Simulation summary

Compound	Space group	System	Theory	Remark	Result	experiment
NaCl-type ScSb	-	-	PET-OMat-S (machine-learned potential)	-	cell volume per atom 25.6 A^3/atom	volume = 24.87 Å³/atom (diffraction)
Sc5AlN6	P2/m, no. 10	neutral V_N (site 3 of 4), pure-element reservoirs, 24-atom supercell	MACE-MPA-0 (machine-learned potential)	-	formation energy 3.41 eV	-
ThGeSe	I4/mmm, no. 139	Bi_Ge, on 1 of 10 sublattice sites	r²SCAN+rVV10	-	energy of substitution 0.34 eV	-
Ga4AlPAs4	Imm2, no. 44	-	r2SCAN	-	unit-cell parameter a 3.981 Å; unit-cell edge length b 19.89 Å; cell parameter along the c axis 5.620 Å; D_calc 4.749 g/cc; mean nearest-neighbour distance 2.420 Å; min. internuclear distance 2.375 Å	-
SnSi4C5	R3m	neutral Sn-on-Si antisite (site 1 of 4), 40-atom cell	r2SCAN	-	average outward relaxation of the first-neighbor shell around the defect 0.181 Å; maximum host-atom displacement Δr_max 0.256 Å	-
ordered Ga1.5Al0.5O3	R3, no. 146	neutral V_Al, pure-element reservoirs, 40-atom supercell	PW91	doubtful: it includes the strain energy of another functional's geometry	formation energy 12.35 eV	-
BiPd (10-10) surface	P63/mmc, no. 194	film 11.1 angstroms in thickness	PBEsol	doubtful	density of states N(E) averaged over approximately E_F ± 0.2 eV 0.640 states/eV per atom	-
YScInN3 (110) surface	I4mm, no. 107	film 4.7 angstroms in thickness	PBEsol	-	surface energy σ 0.99 J/m2	-
ordered TiSi0.5Ge0.5 (010) surface	P-6m2, no. 187	film 7.0 angstroms in thickness	PBEsol	-	surface energy σ 1.71 J/m2	-
wurtzite GaP (11-20) surface	-	film 3.9 angstroms in thickness	HSE06@PBE	-	electron affinity (EA) 3.54 eV	GaP (cubic, F-43m): electron affinity = 4 eV
rutile CrO2 (001) surface	-	film 7.3 angstroms in thickness	WC	doubtful: it includes the strain energy of another functional's geometry	surface energy σ 1.90 J/m2	-
3R-CaSi2 (10-11) surface	R-3m, no. 166	film 12.9 angstroms in thickness	revPBE	-	density of states N(E) averaged over approximately E_F ± 0.2 eV 0.426 states/eV per atom	-
YAuSn	-	(10-10) film, about 8 Å thick	PBE	-	density of states N(E) averaged over approximately E_F ± 0.2 eV 0.524 states/eV per atom	-
SnGeSeS	Pm	-	rVV10	-	bulk modulus K 30 GPa	-
MgCdAl3InS8	R3m, no. 160	-	r2SCAN	-	formation energy from the elements -1.17 eV/atom	-
ordered InAs0.5P0.5	P3m1, no. 156	-	LDA	-	cell volume per atom 26.2 A^3/atom	-
PbAs2Se2Te2	R-3m, no. 166	2D sheet, 1 layer thick	LDA	-	E_vac − E_VBM 5.32 eV	-
Sn3PtSe8	C2/m, no. 12	-	PBE0@PBE	-	calculated E_gap 1.54 eV	-
EuSn3	P4/mmm, no. 123	neutral Eu_i, 32-site supercell, μ_Eu at the Eu-rich limit	PBEsol	-	formation energy 0.98 eV	-
Ga2PN	C2/m	-	MS2	doubtful: it includes the strain energy of another functional's geometry	formation energy from the elements -0.17 eV/atom	-
CoCuAl	-	(100) thin film, thickness: approx. 7 Å	PBE	doubtful	unit-cell parameter a 2.868 Å; unit-cell edge length b 8.742 Å; mean nearest-neighbour distance 2.444 Å; out-of-plane distance between the outermost atoms 5.925 Å	-
Cd5ZnO6	P-3m1, no. 164	-	PBE	-	calculated HOMO-LUMO energy gap ΔE_HL 0.000 eV	-
Al4P2AsSb	Cm	-	PBE	-	min. internuclear distance 2.386 Å	-
Mo2S2SeTe	Cm	sheet, 1 layer	PBE+D3(BJ)	doubtful	electron affinity (EA) 3.42 eV	-